How well do first-principles methods describe SiO2 (Cmc21)?

Volume
- experiment: 16.90 Å³/atom (150 K, diffraction)
- calculated, r2SCAN+rVV10: 16.69 Å³/atom
- calculated, r²SCAN: 17.07 Å³/atom